First-principles data

Task: estimate the DFT-PBEsol result for Nb1 O4 Sr2 (space group I4/mmm).
Answer: bulk modulus 140 GPa

Task: estimate the DFT-r2SCAN result for Ga3 In1 O6 (space group R3).
Answer: shear modulus 89 GPa and Young's modulus 235 GPa

Q: What does DFT-HSE06 give for ilmenite-type MnSnO3 (temperature: 300)?
A: The share of the heat-carrying phonons' scattering that is by four-phonon collisions at 300 K by the Boltzmann equation in HSE06 is 8.0 % and the free path beyond which half of the heat is carried at 300 K by the Boltzmann equation in HSE06 is 56.4 nm.

Experiment gives C2 Co1 N2 S2 (C2/m) a band gap of 3.2 eV (powder, diffuse reflectance).
Q: What does DFT-r2SCAN give for C2 Co1 N2 S2 (space group C2/m)?
A: The calculated band gap is 1.0 eV.

Task: estimate the DFT-r2SCAN result for Ni2 Pd1 Si1 (space group Cmcm).
Answer: net moment 0.0 μB per atom

Q: What does perturbation theory (r2SCAN) give for Mg1 O2 Zn1 (space group Pna21) (temperature: 900, bands: hse06, carriers: electrons, doping: 19)?
A: The electronic permittivity, as AMSET was given it is 3.4.

Task: estimate the r2SCAN+rVV10 result for Pd2GaSe (space group P21/m) (no spin).
Answer: energy of formation -0.4 eV per atom

Q: What does DFT-HSE06 give for Li2ZnSnTe4 (space group I-42m)?
A: The calculated band gap is 1.3 eV.

Q: What does r2SCAN+rVV10 give for Se1 Ta1 Ti1 (space group P4/nmm)?
A: The energy of formation is -0.9 eV per atom.

Q: What does DFT-r2SCAN give for Ni3 Sc1 Si2 (space group Pmmn)?
A: The bulk modulus is 169 GPa.

Task: estimate the AMSET (on r2SCAN's bands) result for alpha-La2S3 (wavelength: 670, thickness: 2000, diameter: 20, bias: 3, gap: HSE06, bands: semilocal, electron mobility: 30) (remark: with an input set by hand).
Answer: mobility of holes in the photodiode 14.0 cm²/(V s)

Task: estimate the r2SCAN+rVV10 result for Al2C4As2N2H16S7 (space group C2/c).
Answer: density 2.02 g/cm³, energy above competing phases 22 meV/atom and cohesive energy 3.82 eV/atom